| compound | symmetry | system | theory | remark | result | experimental value |
|---|---|---|---|---|---|---|
| PbSiGe₂ | P3m1, No. 156 | biaxial ε∥ = +1%, (0001) plane | PBEsol | - | calculated Eg 0.00 eV | - |
| SnGeS₂ | Pmn2₁, No. 31 | - | LDA | doubtful | me* 0.26 m_0 | - |
| CoAl₂ | P-3m1, No. 164 | - | PBEsol | - | mean ρ0 × λ over crystal directions 8.717 10⁻¹⁶ Ω m²; resistivity–mean free path product in the basal plane 9.367 10⁻¹⁶ Ω m²; ρλ product along [001] 7.655 10⁻¹⁶ Ω m² | - |
| TaAs₂ | C2/m, No. 12 | biaxial ε∥ = +1.6%, (010) plane | PBEsol | - | longest Ta bond length in the first coordination shell 3.340 Å; strain perpendicular to the (010) plane -0.998 % | - |
| L10 CoNi | - | - | vdW-DF-cx | - | D(E) averaged from about 0.2 eV below to about 0.2 eV above EF 1.122 states/eV per atom; ⟨vF⟩ 3.351 10⁵ m/s; spin polarization near the Fermi level -73.09 %; highest spin magnetic moment among all atomic sites 1.608 Bohr magnetons | CoNi (alloy, Fm-3m): ordered moment 1.8 μB (for Co, neutron diffuse scattering) |
| antiperovskite Co₃SnC | - | biaxial ε∥ = -1.2%, (001) plane | r2SCAN | - | magnetization M 0.58 μB/atom | - |
| W₂Se₃S | Cm, No. 8 | +3% biaxial strain parallel to (100), zero out-of-plane strain | optB88-vdW | - | orientationally averaged effective hole mass (harmonic average) 0.761 m_0; energy relative to the unstrained structure 26.09 meV per atom; mean biaxial stress (tension positive) 6.339 GPa | - |
| Pb10S9Se | C2/m | +1.5% uniaxial strain along [001] | PBEsol | - | energy relative to the unstrained structure 1.112 meV per atom; uniaxial stress σ (positive in tension) 0.947 GPa | - |
| CoRuGeSi | P4mm, No. 99 | biaxial ε∥ = -2%, (110) plane | LDA | - | atomic volume 12.1 Å3/atom | - |
| Fe₄O₃F₅ | Amm2, No. 38 | -2.25% strain along [010], no Poisson relaxation | PBE | - | nearest-neighbor distance averaged over all atoms 1.945 Å; minimum first-shell distance around F 2.026 Å; longest F bond length in the first coordination shell 2.163 Å | - |
| Nd₂O₃ | P-3m1, No. 164 | +1.5% biaxial strain parallel to (0001), zero out-of-plane strain | PBEsol | - | nearest-neighbor distance averaged over all atoms 2.358 Å; minimum first-shell distance around O 2.289 Å; longest O bond length in the first coordination shell 2.636 Å | - |
| anatase (TiO₂) | - | initial structure: C2/c | PBEsol0 | - | calculated Eg 4.32 eV | band gap 3.3 eV (anatase) |
| Na₂O | Pn-3m, No. 224 | - | PBEsol | - | lowest ω_opt(Γ) (< 0 if imaginary) -30.66 cm⁻¹ | - |
| HfPtS₄ | P2/m, No. 10 | - | vdW-DF-C09 | - | lowest ω_opt(Γ) (< 0 if imaginary) -86.54 cm⁻¹ | - |
| wurtzite AlSb | P6₃mc, No. 186 | - | rev-vdW-DF2 | - | orientationally averaged effective hole mass (harmonic average) 0.200 m_0; polycrystalline shear modulus in the Voigt-Reuss-Hill approximation 27.69 GPa; modulus of elasticity (Hill average) 70.36 GPa; elastic constant C11 92.03 GPa; elastic constant C12 35.40 GPa | AlSb (F-43m): hole mass 0.39 m_e, shear modulus 31.9 GPa; AlSb (zincblende, F-43m): Young's modulus 79.4 GPa (isotropic polycrystal average) |
| NbN | Fm-3m, No. 225 | pressurized to 12 GPa | rVV10 | without LO-TO splitting | ω_max(Γ) 409 cm⁻¹ | - |